Simulation summary

the Hubbard-I limit (on PBEsol, with multiplets scaled to measurement) run on antiperovskite Yb3SnO (Pm-3m) finished: f-ion valence in the Hubbard-I approximation = 2
HSE06 run on Cs2SnO2 (P-1) finished: calculated smallest valence-to-conduction band separation at the same k-point = 3.05 eV
RPBE run on TbCuAs2(102) (P4/nmm) finished: RPBE ΔE_ads(*H) = -0.12 eV, E_ads of CH3 (RPBE) = 0.66 eV, RPBE-calculated ΔE_ads(H) − ΔE_ads(CH3) = -0.78 eV
r²SCAN run on NiPtAl2 (Fm-3m) finished: total magnetic moment per atom = 0.00 μB per atom
r²SCAN run on ThAs3N (P2_1/m) finished: V/N = 22.1 Å3/atom
RPBE run on Ir3Au overlayer on Ru(0001) finished: energy of the most favorable exchange with the second layer = 0.18 eV, deviation of OH above the scaling line = 0.15 eV, electrode potential for dissolution = 1.20 V
r2SCAN+rVV10 run on LiSbClF5 (P1) finished: electron DOS mass = 0.99 mₑ, m*e along the lightest axis = 0.85 mₑ, heaviest principal electron mass = 1.24 mₑ, splitting between the lowest and next conduction bands at the conduction band minimum = 4.52 eV, hole DOS mass = 9.33 mₑ, effective hole mass mh* along the direction of smallest mass = 4.31 mₑ
PBE run on Th4C3O (Pm-3m) finished: V/N = 18.6 Å3/atom
r²SCAN run on K3LuSi2O7 (P6_3/mmc) finished: calculated band gap = 4.19 eV
VASP (PBEsol) run on 10^18.4 cm⁻³ Zn-doped GaAs from growth at 400 °C and anion share 0.6 finished: log10 of the hole concentration in cm⁻³ = 18.40, thermal ionisation energy of the acceptor = 0.0212 eV, solid solubility as log10(atoms/cm³) = 20.26, dopant chemical potential relative to saturation = -0.551 eV
r²SCAN run on PtBeSi (Pnma) finished: E_f = -0.36 eV atom⁻¹
PBE run on Cs4LiSiO4(100) (I-4) finished: surface energy per unit area = 0.04 J/m²
a learned potential, on a structure that the potential relaxed and DFT didn't run on Lu2ScPt (Pnma) finished: volume of the MLFF-optimized structure without DFT optimization = 23.82 Å3/atom, formation energy from a machine-learning potential on its own relaxed structure without DFT relaxation = -0.694 eV atom⁻¹, ΔE_MLIP vs. competing phases (MLIP-relaxed, not DFT-relaxed) = 72 meV atom⁻¹
HSE06 run on potassium hexachlorohafnate (I4/m) finished: calculated band gap = 5.54 eV
r2SCAN+rVV10 run on BaAu2O4 (Cmmm) finished: E_f = -1.15 eV atom⁻¹
r²SCAN run on LaY2Al4 (Immm) finished: calculated density = 3.92 g/cm³, signed distance to the hull of all other phases (positive above) = 43 meV atom⁻¹, atomization energy per atom = 4.27 eV atom⁻¹, DOS(EF) = 0.62 per eV per atom
r2SCAN+rVV10 run on Nb4WTe2S2 (Cm) finished: V/N = 18.6 Å3/atom
Quantum ESPRESSO (PBE, equivalent core) run on surface of H–Si–O–Si(NH)–H dimers finished: O 1s chemical shift = -0.49 eV, shift in 2p binding energy of the Si atom on the right = 1.44 eV
r2SCAN+rVV10 run on silver aluminum selenide(11-21) (P3m1) finished: surface energy per unit area = 0.51 J/m²
HSE06+D3 run on Nb2MoO6(SeO3)(SeO4) (C2) finished: E_f = -1.63 eV atom⁻¹
r²SCAN run on Al2O3: α-Al2O3 with 1 C and 1 N added, and 1 Al and 2 O removed, structure 06fa72 finished: energy relative to the initial configuration = -1.37 eV
the study of doping limits (r2SCAN+rVV10, against HSE06's band edges) run on BaAl2Te4 (P4/nbm) finished: p-type dopability limit above the valence band edge = 0.06 eV, E_CBM − E_pin for n-type doping = -0.11 eV
VASP (PBEsol, Makov-Payne) run on fourfold-coordinated vacancy adjacent to one Sr dopant in polar HfO2 at Δμ(O) = −4.5 eV finished: first-electron trap depth = 1.27 eV, optical trap depth of the first electron = 2.41 eV, effective correlation energy U_eff = 0.336 eV
r2SCAN+rVV10 run on ordered ZnTe0.2Se0.8 (R3m) finished: total magnetic moment per atom = 0.00 μB per atom
r²SCAN run on KNaMg2H6 (Fm-3m) finished: E_f = -0.32 eV atom⁻¹
r2SCAN+rVV10 run on Hg3S2F2 (I2_13) finished: E_f = -0.92 eV atom⁻¹
r²SCAN run on Cs3AlS3 (C2/m) finished: total magnetic moment per atom = 0.00 μB per atom
HSE (33% exact exchange) with charged-cell correction run on GaAs doped to 10^20.7 cm⁻³ with zinc, grown at 1000 °C in 10^−1 bar of hydrogen with the anion chemical potential a fraction 0.69 of the way from the anion-poor to the anion-rich limit, and subsequently annealed at 550 °C finished: thermal ionisation energy of the acceptor = 0.0236 eV
r²SCAN run on LaScAu (Pnma) finished: E_f = -0.65 eV atom⁻¹
r²SCAN run on ZrNiSb (Pnma) finished: total magnetic moment per atom = 0.00 μB per atom
r²SCAN run on UGeTe (P2_1/m) finished: calculated density = 9.27 g/cm³, signed distance to the hull of all other phases (positive above) = 66 meV atom⁻¹, atomization energy per atom = 4.60 eV atom⁻¹, DOS(EF) = 0.57 per eV per atom; vs measured: UGeTe (tetragonal, I4/mmm): density = 9.81 g/cm³ (X-ray density)
r²SCAN run on ZrSi3 (Cmcm), no spin finished: E_f = -0.31 eV atom⁻¹